First-principles data

Pt₄S₇Se₃Ta (space group No. 156), [1-100], [0001] shear strain component = +4.5%; rev-vdW-DF2; calculated E_gap: 0.0 eV
BaGe₂Y (space group No. 63); HSE; calculated E_gap: 0.0 eV
FeIr₃ (space group No. 139); TM; calculated E_gap: 0.0 eV
Ni₃Sn (space group No. 194), [0001] axis strained uniaxially by -1%; r²SCAN (remark: doubtful: the average over energy may be far from the value at the Fermi level itself, and can even change the other way); mean density of states in a window of roughly ±0.2 eV centred on EF: 0.567 states/eV per atom
Co₃Ga₄Pt (space group No. 146), alternating spin-up and spin-down (0001) planes; r²SCAN; largest atomic spin magnetic moment: 1.254 μB; relative energy (reference: run with ferromagnetic initial moments): 34.40 meV per Co atom
L21 AlCo₂Nb, under an applied pressure of 2 GPa; PBEsol+DMFT; largest long-lived d-shell local moment in the paramagnetic state: 0.528 μB; max. instantaneous d moment: 1.704 μB; quasiparticle mass renormalization: 1.966
In₂O₇Si₂ (space group No. 11); optB88-vdW; CBM effective mass: 0.33 m_0
LaF3 (space group P63/mmc); GGA-PBEsol; hole effective mass (harmonic mean over directions): 1.235 m_0
GeLi₂Se₄Sr (space group No. 121), under an applied pressure of 2 GPa; HSE; calculated E_gap: 2.2 eV
MnRu₅Si₄ (space group No. 123); PET-OMat-S (machine-learned potential) (remark: not the ground state); lowest zone-centre optic mode frequency (negative when imaginary): 55.71 cm^-1
Sc2PAlO6 (space group R3); r²SCAN (remark: doubtful); CBM effective mass: 3.28 m_0
P₂SiZn (space group No. 33), [100] axis strained uniaxially by +1.5%; r²SCAN; onset energy of strong light absorption (abs. coeff. 10/μm): 2.927 eV; power reflection coefficient at 589 nm: 30.94 %; 589 nm refractive index: 3.507; extinction coefficient at 589 nm: 0.003; 193 nm refractive index: 1.710; extinction coefficient at 193 nm: 2.723; vs lab value: unstrained P2SiZn (I-42d): refractive index 3.06 (at 900 nm, in the basal plane, 300 K)
La4PdPt3Si4 (space group Cc); PET-OMat-S (machine-learned potential); transverse acoustic velocity vT in polycrystalline form: 1.766 km s⁻¹; elastic-constant Debye temperature TD: 210.5 K
Cu2MoCl6 (space group R3); HSE06+D3(BJ); magnetic moment: 0.2 μB/atom
moissanite-6H (CSi); GFN1-xTB (tight binding) (remark: doubtful: the result may have an error that comes from the set-up or the analysis); hole effective mass (harmonic mean over directions): 0.887 m_0; vs lab value: hole mass 1 m_e (6H, single overall value)
ordered Mg₀.₅Zn₀.₅O (space group No. 59); GGA-PBEsol; calculated min. direct gap: 2.827 eV; vs lab value: Mg0.5Zn0.5O (alloy, P63mc): band gap 4.5 eV (film)